DFT results

Experiment gives NaF (Fm-3m) at ambient pressure a bulk modulus of 48.2 GPa (single crystal, 300 K, from measured single-crystal elastic constants). When rock-salt NaF (P = 6 GPa) is calculated with DFT (LDA), the incompressibility is 89 GPa.
When O3-NaRhO₂ (+3% biaxial strain parallel to (0001)) is calculated with DFT-PBEsol, the incompressibility is 109 GPa.
We ran DFT-PBEsol on CuAu-ordered Ga₂PAs (#115) (-2% biaxial strain parallel to (001)) and found that its incompressibility is 85 GPa.
Measurements on Ru2Ir (alloy, P63/mmc) find a bulk modulus of 316 GPa (X-ray diffraction in a diamond anvil cell). When Ru2Ir (P-3m1) is calculated with DFT-PBEsol, the incompressibility is 360 GPa.